When Hf₂TiSnO₈ in P4̄2m, tetragonal is calculated with revTPSS (remark: doubtful), the electron band mass is 1.51 m₀. We ran PET-OMat-S (machine-learned potential) on Ti₃VO₈ in Cm, monoclinic and found that its lowest zone-center optical phonon frequency (negative if imaginary) is 122.4 cm-1. When Ag₃In in P3̄m1, trigonal ((0001)-plane biaxial strain: -1.2%) is calculated with PBEsol, the average DOS within approximately ±0.2 eV of the Fermi level is 0.251 states/eV per atom, the total energy per atom referenced to zero strain is 2.971 meV per atom and the direction-averaged in-plane stress σ_ip (positive for tension) is -2.116 GPa. We ran LDA on Li₆O₂ClBr in P4/mmm, tetragonal ((001)-plane biaxial strain: -1%) and found that its lowest zone-center optical phonon frequency (negative if imaginary) is 120.6 cm-1. We ran PBE on a sheet of MnBiSbTe4 and found that its maximum atom-resolved spin moment is 4.194 μ_B. We ran r2SCAN on Pd₃Cu₃Sb₂ in R3̄m, rhombohedral (external pressure of 4 GPa) and found that its unit-cell edge length a is 4.386 Å, its unit cell dimension c is 21.69 Å, its mass per unit volume is 10.39 g/cm³, its nearest-neighbor distance averaged over all atoms is 2.660 Å and its mean bond length between the Sb site and its 14 nearest neighbours is 2.874 Å. We ran PBEsol+D3(BJ) on In₂SeS in Cm, monoclinic and found that its calculated energy band gap is 0.52 eV. We ran PBEsol on zinc-blende CdTe in F-43m and found that its atomic volume is 33.9 Å³/atom. Experiment gives CdTe (F-43m) a volume of 34.01 Å³/atom (diffraction). When Cu₂ScAlO₄ in C2/m, monoclinic (+1% axial strain in the [010] direction) is calculated with PBEsol, the atomic volume is 11.4 Å³/atom. When PbCd₂SeTe₂ in Imm2, orthorhombic is calculated with SevenNet-0 (machine-learned potential), the lowest zone-center optical phonon frequency (negative if imaginary) is 27.92 cm-1. When ScIn₃O₆ in Cm, monoclinic is calculated with r2SCAN, the atomic volume is 13.0 Å³/atom. When K2MnSi3O9 in R3 is calculated with PBE+U, the magnetic moment per atom is 0.20 Bohr magnetons per atom. When Au₂Bi₂PNCl₂ in R3m, rhombohedral (external pressure of 4.5 GPa) is calculated with r2SCAN, the calculated energy band gap is 0.00 eV. We ran PBE+U on Ca₂NiNbO₆ in P2₁/m, monoclinic and found that its atomic volume is 11.9 Å³/atom. We ran PET-OMat-S (machine-learned potential) on NaLiW2O4 in C2/m and found that its Voigt–Reuss–Hill shear modulus is 61.42 GPa and its Young's modulus (Voigt–Reuss–Hill average) is 153.2 GPa. When Ag₃Cl₂Br in P6̄m2, hexagonal (constrained to the Na₃Cl₂Br lattice) is calculated with MS2, the calculated smallest direct gap is 1.049 eV. We ran PET-OMat-S (machine-learned potential) on alabandite (MnS) (remark: not the ground state) and found that its polycrystalline longitudinal sound velocity is 5.286 km s⁻¹, its polycrystalline shear wave velocity is 3.316 km s⁻¹ and its Debye temperature derived from elastic moduli is 437.2 K. In the lab, it shows a Debye temperature of 420 K (NaCl type, from elastic constants). When GaAlNP in P3m1, trigonal is calculated with PBEsol, the lowest zone-center optical phonon frequency (negative if imaginary) is 115.4 cm-1. When wurtzite CuI in P63mc is calculated with MACE-MPA-0 (machine-learned potential), the atomic volume is 28.2 Å³/atom. As measured, CuI (P63mc) has a volume of 28.51 Å³/atom (diffraction). We ran MACE-MPA-0 (machine-learned potential) on Ti₄GaAl₃ in Pmmm, orthorhombic and found that its E_f is -0.43 eV per atom. We ran SCAN on B1 ScN ((001)-plane biaxial strain: -1.5%) and found that its calculated smallest direct gap is 1.191 eV. In experiments on unstrained ScN (rock-salt, Fm-3m), the smallest direct gap is 2.1 eV. When Rb₃FeCo₂F₉ in P6₃/mmc, hexagonal is calculated with PBE+U, the unit-cell edge length a is 6.062 Å and the unit cell dimension c is 14.65 Å. When InAgB₂C₂ in P3̄m1, trigonal is calculated with rev-vdW-DF2, the calculated energy band gap is 0.00 eV. When a sheet of MoTe₂ is calculated with HSE06@PBE, the ionization energy is 4.95 eV. When GaAl₃O₆ in R3, rhombohedral ([112̄0], [0001] shear strain component = +1.8%) is calculated with PBEsol (remark: doubtful), the hole conductivity effective mass (directional harmonic mean) is 1.727 m₀. We ran revTPSS on Pb4HgSeTe4 in R3m and found that its atomic volume is 31.8 Å³/atom. When NbW₂MoSe₈ in Pmm2, orthorhombic (+1% axial strain in the [001] direction) is calculated with GFN1-xTB (tight binding), the atomic volume is 18.8 Å³/atom. We ran PBE on ScNbSn₄ in F222, orthorhombic ((010)-plane biaxial strain: +3%) and found that its atomic volume is 23.4 Å³/atom. When L12 PdCu₃ in Pm3̄m, cubic ((111)-plane biaxial strain: +1%) is calculated with PET-OMAD-S (machine-learned potential), the total energy per atom referenced to zero strain is 2.246 meV per atom and the direction-averaged in-plane stress σ_ip (positive for tension) is 2.877 GPa. When ZrPtS₄ in P2/m, monoclinic ((100)-plane biaxial strain: -1%) is calculated with PET-MAD-S 1.6+D3(BJ) (machine-learned potential), the total energy per atom referenced to zero strain is 1.664 meV per atom and the direction-averaged in-plane stress σ_ip (positive for tension) is -1.339 GPa. When InNO₄ in P3₁21, trigonal is calculated with PBEsol, the atomic volume is 9.9 Å³/atom. When Ge₃Si₃N₈ in Pm, monoclinic ((001)-plane biaxial strain: +0.75%) is calculated with r2SCAN, the calculated smallest direct gap is 3.852 eV.